Simulation summary

trigonal Mg2Cd4Se3Te3 [P3m1, No. 156]; DFT-PBEsol; lattice parameter along the a axis: 4.419 Å; c lattice constant: 21.61 Å
rhombohedral CoNi3Si4 [R3, No. 146]; DFT-PBE; lattice parameter along the a axis: 6.361 Å; c lattice constant: 7.728 Å
orthorhombic Ti2Ni2GeSi [Pmn2_1, No. 31]; DFT-PBEsol; lattice parameter along the a axis: 3.665 Å; cell length b: 6.147 Å; c lattice constant: 7.011 Å; crystal density: 6.599 g/cm^3; average distance from each atom to its closest neighbor: 2.395 Å; separation of the closest pair of atoms: 2.296 Å
trigonal LiPdGaCl6 [P-31c, No. 163], Co substitutional on Ga (Co(Ga)), 1 in 4; DFT-PBEsol; lattice parameter along the a axis: 6.037 Å; c lattice constant: 10.91 Å; mean dopant–neighbour distance over the 6 closest atoms: 2.256 Å; ΔV/V (per-atom volumes): -1.977 %
CuAu-type In0.5Ga0.5P, Si substitutional on In (Si(In)), 1 in 8; DFT-PBEsol; lattice parameter along the a axis: 3.972 Å; c lattice constant: 5.657 Å; mean dopant–neighbour distance over the 4 closest atoms: 2.293 Å; ΔV/V (per-atom volumes): -1.434 %
orthorhombic ordered GaP0.25Sb0.75 [Amm2, No. 38]; DFT-PBEsol; lattice parameter along the a axis: 4.206 Å; cell length b: 8.418 Å; c lattice constant: 11.89 Å; crystal density: 5.328 g/cm^3; average distance from each atom to its closest neighbor: 2.507 Å; mean interatomic distance between gallium and its 4 nearest neighbouring atoms: 2.578 Å
orthorhombic GaAl2BP4 [Pmm2, No. 25], Ge substitutional on B (Ge(B)), 1 in 4; DFT (r2SCAN); lattice parameter along the a axis: 3.719 Å; cell length b: 3.769 Å; c lattice constant: 10.63 Å; mean dopant–neighbour distance over the 4 closest atoms: 2.427 Å; ΔV/V (per-atom volumes): 3.098 %
tetragonal NiCu [P4/nmm, No. 129]; DFT-PBEsol; lattice parameter along the a axis: 2.478 Å; c lattice constant: 7.044 Å
trigonal GaAl2N3 [P3m1, No. 156]; DFT-PBEsol; lattice parameter along the a axis: 3.135 Å; c lattice constant: 15.18 Å
monoclinic NaOH [P2_1/m, No. 11], under +0.75% of biaxial strain in the (010) plane; DFT-PBEsol; lattice parameter along the a axis: 3.432 Å; cell length b: 3.362 Å; c lattice constant: 5.697 Å
orthorhombic BaZrO3 [Cmmm, No. 65], under +0.8% of biaxial strain in the (110) plane; DFT-PBE; lattice parameter along the a axis: 5.954 Å; cell length b: 6.027 Å; c lattice constant: 4.262 Å
SnPt2Se6 [C2/m]; PBE+D3(BJ); lattice parameter along the a axis: 12.23 Å; cell length b: 3.816 Å; c lattice constant: 8.347 Å; crystal density: 8.418 g/cm^3; average distance from each atom to its closest neighbor: 2.545 Å; conventional unit cell angle β: 95.63 degrees
orthorhombic Rb2Se3 [Cmc2_1, No. 36]; DFT-PBEsol; lattice parameter along the a axis: 7.599 Å; cell length b: 10.98 Å; c lattice constant: 7.718 Å; crystal density: 4.206 g/cm^3; average distance from each atom to its closest neighbor: 2.804 Å; mean interatomic distance between rubidium and its 7 nearest neighbouring atoms: 3.483 Å [observed: a = 7.856, b = 10.858, c = 7.977 Å (crystal structure determination, on the paper's own axes)]
wurtzite GaN; DFT (r2SCAN); lattice parameter along the a axis: 3.183 Å; c lattice constant: 5.184 Å; crystal density: 6.114 g/cm^3; average distance from each atom to its closest neighbor: 1.946 Å; mean interatomic distance between nitrogen and its 4 nearest neighbouring atoms: 1.947 Å [observed: a = 3.189, c = 5.184 Å (α), density 6.1 g/cm³ (298 K)]
tetragonal TiVO4 [P-42_1m, No. 113]; DFT-PBEsol; lattice parameter along the a axis: 4.558 Å; c lattice constant: 5.764 Å; crystal density: 4.515 g/cm^3; average distance from each atom to its closest neighbor: 1.894 Å; separation of the closest pair of atoms: 1.869 Å
HgTe [P3m1]; DFT-PBEsol; lattice parameter along the a axis: 4.608 Å; c lattice constant: 7.572 Å